{"formula": "TiW2Pt", "sg": "Ama2", "xc": "PBEsol", "volume per atom [Å^3/atom]": 15.4}
{"formula": "Al5InSbAs5", "sg": "Cm", "xc": "r²SCAN", "volume per atom [Å^3/atom]": 25.5}
{"formula": "MnAg2AuS4", "sg": "I-42m", "xc": "MACE-MPA-0 (machine-learned potential)", "remark": "doubtful: it relaxed to a cell whose proportions differ from the given one's by over 8%", "volume per atom [Å^3/atom]": 22.2}
{"formula": "TaGa2Al3", "sg": "P-4m2", "xc": "PBEsol", "volume per atom [Å^3/atom]": 16.6}
{"formula": "Na2MoO2Te2", "sg": "C2/c", "xc": "r²SCAN", "volume per atom [Å^3/atom]": 27.6}
{"formula": "SrHSI", "sg": "P63mc", "xc": "HSE06", "volume per atom [Å^3/atom]": 30.8}
{"formula": "ordered Cd0.25Hg0.75Te", "sg": "I-42m", "case": "at 2 GPa", "xc": "r²SCAN", "volume per atom [Å^3/atom]": 33.9}
{"formula": "TiTaGe", "sg": "I4/mmm", "xc": "MACE-MPA-0 (machine-learned potential)", "volume per atom [Å^3/atom]": 17.3}
{"formula": "NaScSTe", "sg": "Cc", "xc": "PET-MAD-S 1.6+D3(BJ) (machine-learned potential)", "volume per atom [Å^3/atom]": 24.7}
{"formula": "K5PS", "sg": "P4/mmm", "xc": "PBEsol", "volume per atom [Å^3/atom]": 31.5}
{"formula": "Y2VPO8", "sg": "I-4m2", "xc": "LDA", "volume per atom [Å^3/atom]": 12.1}
{"formula": "Hf2TiSiC4", "sg": "P3m1", "xc": "vdW-DF-cx", "volume per atom [Å^3/atom]": 13.8}
{"formula": "ordered PtSe1.5Te0.5", "sg": "P3m1", "case": "+1% uniaxial strain along [1-100]", "xc": "optB88-vdW", "volume per atom [Å^3/atom]": 23.1}
{"formula": "ordered PbS0.5Te0.5", "sg": "R-3m", "xc": "PBEsol", "volume per atom [Å^3/atom]": 29.3}
{"formula": "ordered Si0.5Sn0.5", "sg": "Cm", "case": "at 3 GPa", "xc": "GFN1-xTB (tight binding)", "remark": "doubtful: this method may have relaxed the cell to another structure than the given one", "volume per atom [Å^3/atom]": 25.1}
{"formula": "stibnite antimony(III) sulfide", "sg": "Pnma", "case": "-1% uniaxial strain along [001]", "xc": "HSE06+D3", "volume per atom [Å^3/atom]": 24.5, "expt.": "unstrained Sb2S3 (Pnma): volume = 24.16 Å³/atom (diffraction)"}